Computed values

EAM (force field) gives Ta3Mo4 (R3m) a Hill shear modulus of 96.69 GPa, an isotropic Young's modulus in the Voigt–Reuss–Hill (VRH) scheme of 254.9 GPa, a relative energy vs. the I4/mmm polymorph of -24.04 meV per atom, a Poisson's ratio from the Hill-averaged bulk and shear moduli of 0.318, a polycrystalline P-wave velocity of 5.216 km s⁻¹ and a transverse acoustic velocity v$_T$ in polycrystalline form of 2.695 km s⁻¹.
PET-OMat-S (machine-learned potential) gives Fe$_5$BGe$_2$ (I4/mcm) (on the lattice of Fe5BSi2) a Hill shear modulus of 92.61 GPa, an isotropic Young's modulus in the Voigt–Reuss–Hill (VRH) scheme of 245.6 GPa, an elastic stiffness coefficient c$_{11}$ of 408.2 GPa, an elastic stiffness coefficient c$_{12}$ of 209.3 GPa, an elastic stiffness coefficient c$_{13}$ of 129.1 GPa and an elastic stiffness coefficient c$_{33}$ of 381.3 GPa.
EAM (force field) gives Ti3Mo (Imma) (remark: doubtful: it relaxed to a cell whose proportions differ from the given one's by over 8%) a Hill shear modulus of 52.26 GPa, an isotropic Young's modulus in the Voigt–Reuss–Hill (VRH) scheme of 139.0 GPa, a relative energy vs. the Immm polymorph of 2.60 meV per atom, a Poisson's ratio from the Hill-averaged bulk and shear moduli of 0.330, a polycrystalline P-wave velocity of 5.946 km s⁻¹ and a transverse acoustic velocity v$_T$ in polycrystalline form of 2.996 km s⁻¹.
SevenNet-0 (machine-learned potential) gives TiAgCu$_2$ (Pmm2) a Hill shear modulus of 23.79 GPa, an isotropic Young's modulus in the Voigt–Reuss–Hill (VRH) scheme of 66.80 GPa, a Poisson's ratio from the Hill-averaged bulk and shear moduli of 0.404, a polycrystalline P-wave velocity of 4.315 km s⁻¹, a transverse acoustic velocity v$_T$ in polycrystalline form of 1.730 km s⁻¹ and a Debye temperature from elastic constants of 237.7 K.
PET-OMAD-S (machine-learned potential) gives LiNbPt$_2$ (P4/mmm) a Hill shear modulus of 62.80 GPa, an isotropic Young's modulus in the Voigt–Reuss–Hill (VRH) scheme of 161.5 GPa, an elastic stiffness coefficient c$_{11}$ of 217.2 GPa, an elastic stiffness coefficient c$_{12}$ of 106.8 GPa, an elastic stiffness coefficient c$_{13}$ of 102.3 GPa and an elastic stiffness coefficient c$_{33}$ of 126.6 GPa.
MACE-MPA-0 (machine-learned potential) predicts that MnFe$_5$Co$_2$ (Pmmm) has a Hill shear modulus of 92.71 GPa, an isotropic Young's modulus in the Voigt–Reuss–Hill (VRH) scheme of 238.5 GPa, a Poisson's ratio from the Hill-averaged bulk and shear moduli of 0.286, a polycrystalline P-wave velocity of 6.206 km s⁻¹, a transverse acoustic velocity v$_T$ in polycrystalline form of 3.396 km s⁻¹ and a Debye temperature from elastic constants of 497.0 K.
SevenNet-l3i5 (machine-learned potential) predicts that ZnGeO$_3$ (R32) has a Hill shear modulus of 59.71 GPa, an isotropic Young's modulus in the Voigt–Reuss–Hill (VRH) scheme of 161.3 GPa, an elastic stiffness coefficient c$_{11}$ of 280.1 GPa, an elastic stiffness coefficient c$_{12}$ of 173.0 GPa, an elastic stiffness coefficient c$_{13}$ of 103.2 GPa and an elastic stiffness coefficient c$_{33}$ of 305.7 GPa.
MACE-MPA-0+D3(BJ) (machine-learned potential) gives YGaB$_2$O$_6$ (R-3) a Hill shear modulus of 72.59 GPa, an isotropic Young's modulus in the Voigt–Reuss–Hill (VRH) scheme of 189.2 GPa, an elastic stiffness coefficient c$_{11}$ of 324.2 GPa, an elastic stiffness coefficient c$_{12}$ of 126.6 GPa, an elastic stiffness coefficient c$_{13}$ of 99.77 GPa and an elastic stiffness coefficient c$_{33}$ of 195.3 GPa.
Measurements on CsPbBr3 (Pm-3m) find a C44 of 2.45 GPa (at 420 K, by inelastic neutron scattering, on a single crystal). Measurements on CsPbBr3 (Pnma) find a Young's modulus of 15.8 GPa. PET-MAD-S 1.6 (machine-learned potential) predicts that cubic CsPbBr3 (Pm-3m) has a Hill shear modulus of 8.35 GPa, an isotropic Young's modulus in the Voigt–Reuss–Hill (VRH) scheme of 21.98 GPa, an elastic stiffness coefficient c$_{11}$ of 44.29 GPa, an elastic stiffness coefficient c$_{12}$ of 7.71 GPa, an elastic stiffness coefficient c$_{44}$ of 4.64 GPa and a Poisson's ratio from the Hill-averaged bulk and shear moduli of 0.316.
PET-OMat-S (machine-learned potential) gives Fe$_2$Ni$_3$Pd$_4$ (C2/m) a Hill shear modulus of 69.76 GPa, an isotropic Young's modulus in the Voigt–Reuss–Hill (VRH) scheme of 177.1 GPa, a Poisson's ratio from the Hill-averaged bulk and shear moduli of 0.269, a polycrystalline P-wave velocity of 4.700 km s⁻¹, a transverse acoustic velocity v$_T$ in polycrystalline form of 2.641 km s⁻¹ and a Debye temperature from elastic constants of 370.6 K.
PET-OMat-S (machine-learned potential) predicts that Ir$_8$Co (I4/mmm) has a Hill shear modulus of 200.7 GPa, an isotropic Young's modulus in the Voigt–Reuss–Hill (VRH) scheme of 495.7 GPa, an elastic stiffness coefficient c$_{11}$ of 602.1 GPa, an elastic stiffness coefficient c$_{12}$ of 128.8 GPa, an elastic stiffness coefficient c$_{13}$ of 205.3 GPa and an elastic stiffness coefficient c$_{33}$ of 524.5 GPa.
SG4 predicts that Nb3ZnIn2 (P4/mmm) has a Hill shear modulus of 61.07 GPa, an isotropic Young's modulus in the Voigt–Reuss–Hill (VRH) scheme of 161.2 GPa, an elastic stiffness coefficient c$_{11}$ of 286.3 GPa, an elastic stiffness coefficient c$_{12}$ of 68.12 GPa, an elastic stiffness coefficient c$_{13}$ of 104.9 GPa and an elastic stiffness coefficient c$_{33}$ of 218.6 GPa.
MACE-MPA-0 (machine-learned potential) predicts that Co2Cu7 (P-31m) has a Hill shear modulus of 57.17 GPa, an isotropic Young's modulus in the Voigt–Reuss–Hill (VRH) scheme of 150.8 GPa, an elastic stiffness coefficient c$_{11}$ of 241.7 GPa, an elastic stiffness coefficient c$_{12}$ of 108.2 GPa, an elastic stiffness coefficient c$_{13}$ of 73.47 GPa and an elastic stiffness coefficient c$_{33}$ of 258.3 GPa.
PET-OMAD-S+D3(BJ) (machine-learned potential) gives chalcopyrite LiInTe$_2$ a Hill shear modulus of 9.96 GPa, an isotropic Young's modulus in the Voigt–Reuss–Hill (VRH) scheme of 26.80 GPa, an elastic stiffness coefficient c$_{11}$ of 35.76 GPa, an elastic stiffness coefficient c$_{12}$ of 23.57 GPa, an elastic stiffness coefficient c$_{13}$ of 25.34 GPa and an elastic stiffness coefficient c$_{33}$ of 41.69 GPa.
MACE-MPA-0 (machine-learned potential) gives Ag4Ru5 (I4/mmm) a Hill shear modulus of 74.34 GPa, an isotropic Young's modulus in the Voigt–Reuss–Hill (VRH) scheme of 191.8 GPa, an elastic stiffness coefficient c$_{11}$ of 347.7 GPa, an elastic stiffness coefficient c$_{12}$ of 54.55 GPa, an elastic stiffness coefficient c$_{13}$ of 102.4 GPa and an elastic stiffness coefficient c$_{33}$ of 189.6 GPa.
PET-OMAD-S (machine-learned potential) gives B$_7$N$_2$P$_3$As$_2$ (R3m) a Hill shear modulus of 112.4 GPa, an isotropic Young's modulus in the Voigt–Reuss–Hill (VRH) scheme of 277.9 GPa, an elastic stiffness coefficient c$_{11}$ of 291.4 GPa, an elastic stiffness coefficient c$_{12}$ of 133.0 GPa, an elastic stiffness coefficient c$_{13}$ of 70.50 GPa and an elastic stiffness coefficient c$_{33}$ of 462.1 GPa.
PET-OMat-S (machine-learned potential) gives Li3CuI4 (Amm2) a Hill shear modulus of 6.23 GPa, an isotropic Young's modulus in the Voigt–Reuss–Hill (VRH) scheme of 16.82 GPa, a Poisson's ratio from the Hill-averaged bulk and shear moduli of 0.351, a polycrystalline P-wave velocity of 2.637 km s⁻¹, a transverse acoustic velocity v$_T$ in polycrystalline form of 1.265 km s⁻¹ and a Debye temperature from elastic constants of 134.0 K.
Stillinger-Weber (force field) gives Hg4STe3 (P-43m) a Hill shear modulus of 15.90 GPa, an isotropic Young's modulus in the Voigt–Reuss–Hill (VRH) scheme of 42.90 GPa, an elastic stiffness coefficient c$_{11}$ of 63.11 GPa, an elastic stiffness coefficient c$_{12}$ of 39.39 GPa, an elastic stiffness coefficient c$_{44}$ of 19.36 GPa and a Poisson's ratio from the Hill-averaged bulk and shear moduli of 0.349.
MACE-MPA-0 (machine-learned potential) gives Cu$_2$MgSnSTe$_3$ (Cm) a Hill shear modulus of 15.16 GPa, an isotropic Young's modulus in the Voigt–Reuss–Hill (VRH) scheme of 40.77 GPa, a Poisson's ratio from the Hill-averaged bulk and shear moduli of 0.345, a polycrystalline P-wave velocity of 3.558 km s⁻¹, a transverse acoustic velocity v$_T$ in polycrystalline form of 1.731 km s⁻¹ and a Debye temperature from elastic constants of 190.4 K.
PET-OMat-S (machine-learned potential) predicts that AgNi$_2$Sn$_4$ (R-3m) has a Hill shear modulus of 31.77 GPa, an isotropic Young's modulus in the Voigt–Reuss–Hill (VRH) scheme of 83.39 GPa, an elastic stiffness coefficient c$_{11}$ of 114.7 GPa, an elastic stiffness coefficient c$_{12}$ of 55.79 GPa, an elastic stiffness coefficient c$_{13}$ of 49.46 GPa and an elastic stiffness coefficient c$_{33}$ of 128.1 GPa.
PET-OMAD-S (machine-learned potential) gives In$_2$Ga$_2$N$_3$As (R3m) a Hill shear modulus of 39.45 GPa, an isotropic Young's modulus in the Voigt–Reuss–Hill (VRH) scheme of 105.9 GPa, an elastic stiffness coefficient c$_{11}$ of 164.9 GPa, an elastic stiffness coefficient c$_{12}$ of 92.69 GPa, an elastic stiffness coefficient c$_{13}$ of 69.22 GPa and an elastic stiffness coefficient c$_{33}$ of 214.7 GPa.
PET-OMat-S (machine-learned potential) gives Ba$_3$SrW$_2$O$_6$F$_8$ (P1) a Hill shear modulus of 24.22 GPa, an isotropic Young's modulus in the Voigt–Reuss–Hill (VRH) scheme of 63.14 GPa, a Poisson's ratio from the Hill-averaged bulk and shear moduli of 0.303, a polycrystalline P-wave velocity of 3.870 km s⁻¹, a transverse acoustic velocity v$_T$ in polycrystalline form of 2.056 km s⁻¹ and a Debye temperature from elastic constants of 270.5 K.
MACE-MPA-0 (machine-learned potential) predicts that MoFeCo$_4$Al$_2$ (R-3m) has a Hill shear modulus of 61.47 GPa, an isotropic Young's modulus in the Voigt–Reuss–Hill (VRH) scheme of 169.3 GPa, an elastic stiffness coefficient c$_{11}$ of 355.8 GPa, an elastic stiffness coefficient c$_{12}$ of 180.3 GPa, an elastic stiffness coefficient c$_{13}$ of 150.2 GPa and an elastic stiffness coefficient c$_{33}$ of 390.9 GPa.
PET-MAD-S 1.6+D3(BJ) (machine-learned potential) predicts that SnPt$_2$Se$_6$ (C2/m) has a Hill shear modulus of 20.84 GPa, an isotropic Young's modulus in the Voigt–Reuss–Hill (VRH) scheme of 53.01 GPa and a Poisson's ratio from the Hill-averaged bulk and shear moduli of 0.272.